* WRe2O9 [P4/mmm]: DFT-PBE formation energy -1.89 eV atom⁻¹
* Mn3Co3AsP2 [P-6]: WC N(E) within ~0.2 eV of E_F 0.532 states/eV per atom, degree of spin polarisation around E_F -59.28 %, largest single-site spin moment (m_max) 2.699 μ_B
* LiCaN [Pnma], +2% biaxial strain in the (001) plane, other dimensions held: DFT-PBEsol lowest q = 0 optical phonon frequency ν_opt (minus sign if imaginary) 136.7 cm⁻¹, relative permittivity ε_r (electronic contribution, averaged over directions) 5.992, isotropically averaged refractive index n(λ → ∞) 2.448
* SnGeSi2O8 [Imm2], at 10 GPa: DFT-PBEsol reciprocal of the direction-averaged inverse hole effective mass 1.270 mₑ
* ordered Al0.75Ga0.25As [P-43m], +4.5% biaxial strain in the (111) plane, other dimensions held: DFT-PBE mean NN distance 2.520 Å, shortest bond length from Ga to its first coordination sphere 2.533 Å, maximum first-shell bond length around gallium 2.592 Å
* ordered Ge0.3Si0.7 [I-4m2]: PET-OMat-S (machine-learned potential) lowest q = 0 optical phonon frequency ν_opt (minus sign if imaginary) 76.97 cm⁻¹
* LiVF3 [R-3]: DFT-PBEsol lattice parameter a 4.822 Å, lattice constant c 15.09 Å, ρ 3.767 g/cm^3, mean NN distance 1.930 Å, shortest bond length from Li to its first coordination sphere 1.899 Å, maximum first-shell bond length around lithium 2.128 Å
* ZnMg5S6 [C2/m]: DFT-PBEsol cell volume per atom 17.1 Å³ per atom
* ordered Ga0.5Al0.5N [P3m1], +0.75% biaxial strain in the (11-20) plane: PET-OMat-S (machine-learned potential) strain energy E_s 1.481 meV atom⁻¹, mean in-plane normal stress in the tension-positive convention 2.856 GPa
* PtV2Nb2O9 [Cmc21]: PBE+U magnetic moment per atom 0.00 μB/atom
* AsF5 [I4/m], +0.8% biaxial strain in the (001) plane: PBE+D3 (remark: doubtful: it relaxed to a cell whose proportions differ from the given one's by over 8%) cell volume per atom 12.5 Å³ per atom [observed: unstrained AsF5 (P63/mmc): volume 15.42 Å³/atom (diffraction)]
* Nb2Zr2HfC2N3 [Imm2]: DFT-PBE N(E) within ~0.2 eV of E_F 0.312 states/eV per atom
* HfZrO4 [Pmmn], +4.5% shear strain between [100] and [001]: PET-MAD-S 1.6 (machine-learned potential) strain energy E_s 1.621 meV atom⁻¹, τ 0.975 GPa
* Cs2PbSnICl5 [Pmmm]: PW91 (remark: doubtful: it includes the strain energy of another functional's geometry) formation energy -1.45 eV atom⁻¹
* Zn4SSe2Te [Cm]: BLYP CBM effective mass 0.08 mₑ
* Sn9Ge3O16 [C222]: DFT-PBEsol reciprocal of the direction-averaged inverse hole effective mass 1.189 mₑ
* Ti2LaKO6 [P4/mmm]: HSEsol computed direct band gap 3.431 eV
* Cr2WTaP4 [Amm2]: revTPSS (remark: doubtful: it includes the strain energy of another functional's geometry) formation energy -0.56 eV atom⁻¹
* Sn2Ge3SiN8 [C2], +2.4% biaxial strain in the (001) plane: MACE-MPA-0+D3(BJ) (machine-learned potential) cell volume per atom 12.7 Å³ per atom
* Y2ScInN4 [I4/mmm], +2% biaxial strain in the (110) plane, other dimensions held: PBE0 computed direct band gap 1.658 eV
* Pt3S2Se4 [C2/m], C2/m order with 50% unlike pairs: PBE+D3(BJ) cell volume per atom 19.0 Å³ per atom
* ordered W0.25Mo0.75Te2 [P-6m2], -3% uniaxial strain along [11-20], other dimensions held: rVV10 strain energy E_s 9.393 meV atom⁻¹, σ (uniaxial, tension positive) -3.946 GPa
* ordered W0.5Mo0.5S1.5Se0.5, 2D form: DFT-r2SCAN (remark: doubtful) VBM depth below vacuum 6.09 eV
* Ta3Ti2C3Si2 [R3m]: DFT-PBE N(E) within ~0.2 eV of E_F 0.570 states/eV per atom
* LaTiO3 [P3m1]: rSCAN magnetic moment per atom 0.20 μB/atom [observed: LaTiO3 (phase not stated): saturation moment per atom 0.0014 μB (polycrystal, 4.2 K, weak ferromagnet, approximate value)]
* TiW3 [C2/m], -1% uniaxial strain along [010]: DFT-r2SCAN lattice parameter a 9.566 Å, lattice parameter b 4.424 Å, lattice constant c 6.365 Å, ρ 15.68 g/cm^3, mean NN distance 2.712 Å, shortest bond length from W to its first coordination sphere 2.705 Å
* ordered Sc0.5Ga0.5N [P3m1], +4.5% biaxial strain in the (11-20) plane: DFT-PBEsol static dielectric constant κ 14.0
* ordered Mg0.2Zn0.8Se [R3m]: PET-OMat-S (machine-learned potential) lowest q = 0 optical phonon frequency ν_opt (minus sign if imaginary) 33.64 cm⁻¹
* ordered ZnSe0.25Te0.75 [R3m]: Stillinger-Weber (force field) elastic constant C44 23.62 GPa
* Hf2ScKO6 [P4/mmm]: SevenNet-0 (machine-learned potential) lowest q = 0 optical phonon frequency ν_opt (minus sign if imaginary) -264.1 cm⁻¹
* GeBi2SeTe3 [Imm2]: PET-MAD-S 1.6 (machine-learned potential) formation energy -0.11 eV atom⁻¹
* PtSeTe [P3m1], at 1 GPa: vdW-DF2 (remark: doubtful: it relaxed to a cell whose proportions differ from the given one's by over 8%) cell volume per atom 26.4 Å³ per atom